Computed values

With r2SCANh, we obtain for trigonal ScAl5N6 (space group P3m1, trigonal) (under biaxial strain of -1.5% in the (0001) plane) a calculated electronic band gap of 4.07 eV. With HSE06, we obtain for trigonal Zn2Ga2Sn (space group P-3m1, trigonal) (remark: doubtful: it relaxed to a cell whose proportions differ from the given one's by over 8%) a calculated electronic band gap of 0.00 eV. With r2SCAN, we obtain for tetragonal Sc4Au4CuAg3 (space group I4mm, tetragonal) a calculated electronic band gap of 0.00 eV. With HSE06, we obtain for hexagonal TiNbSiC (space group P-6m2, hexagonal) a calculated electronic band gap of 0.00 eV. Calculations on Cs2LiSbCl6 (space group Fm-3m) (on the lattice of Cs2LiYCl6) with r2SCAN yield a calculated electronic band gap of 3.28 eV. With r2SCAN+rVV10, we obtain for zincblende calcium telluride (under 1.5 GPa) a calculated electronic band gap of 3.27 eV. Experiment gives CaTe (Fm-3m) at ambient pressure an optical gap of 4.1 eV. With HSE06, we obtain for tetragonal ZnGa6SnN8 (space group P-42m, tetragonal) (using the ZnAl6SnN8 cell parameters) a calculated electronic band gap of 2.47 eV. Calculations on double perovskite strontium aluminum tantalate (space group Fm-3m, cubic) (under biaxial strain of +2% in the (110) plane) with PBEsol yield a calculated electronic band gap of 3.46 eV. With HSE06, we obtain for triclinic Lu3CuO6 (space group P-1, triclinic) (uniaxial strain ε = +2% along [100]) a calculated electronic band gap of 2.03 eV. Calculations on LiSnN (space group P63mc) with LDA yield a calculated electronic band gap of 0.99 eV. Calculations on cubic BaSrAgBi (space group F-43m, cubic) ((111) biaxial strain, ε∥ = +4.5%, ε⊥ = 0) with GW (G₀W₀@r2SCAN) yield a calculated electronic band gap of 0.47 eV. With r2SCAN, we obtain for Y2Pt3Si (space group R-3m) (on the lattice of Y2Rh3Si) a calculated electronic band gap of 0.00 eV.